According to DFT (LDA), C₄H₁₀N₂O₄ (P2₁2₁2₁) has a volume of 7.2 Å³ per atom. When C4H10N2O4 (P212121) is measured, the volume is 8.11 Å³/atom (diffraction).
According to EAM (force field), Al3 Cu2 Pd1 (P4/mmm) ((001) biaxial strain, ε = +0.8%) (remark: doubtful: it relaxed to a cell whose proportions differ from the given one's by over 8%) has a volume of 15.4 Å³ per atom.
According to HISS, Mo1 Nb3 Ta2 W6 (Immm) has a volume of 16.4 Å³ per atom.
According to DFT (r2SCAN), Al2PbZrO6 (R3) (R3 order with 23% unlike pairs) has a volume of 11.3 Å³ per atom.
According to DFT (r2SCAN), Nb1 Ta6 W5 (Immm) ((001) biaxial strain, ε = -1.5%) has a volume of 16.8 Å³ per atom.
At the MACE-MPA-0 (machine-learned potential) level, Ca3Hg3As2Sb (P-62m) shows a volume of 26.4 Å³ per atom.
According to DFT (r2SCAN), Ca2 Ge2 P2 Pd1 Rh3 (C2) has a volume of 17.0 Å³ per atom.
At the hybrid DFT (HSE06) level, As1 In4 P1 Sb2 (I4̄) shows a volume of 30.8 Å³ per atom.